{"compound": "H₄NF", "space_group": "P4̄3m", "method": "DFT-LDA", "volume per atom [Å^3/atom]": 5.3, "lab value": "H4NF (P63mc): volume 10.17 Å³/atom (diffraction)"}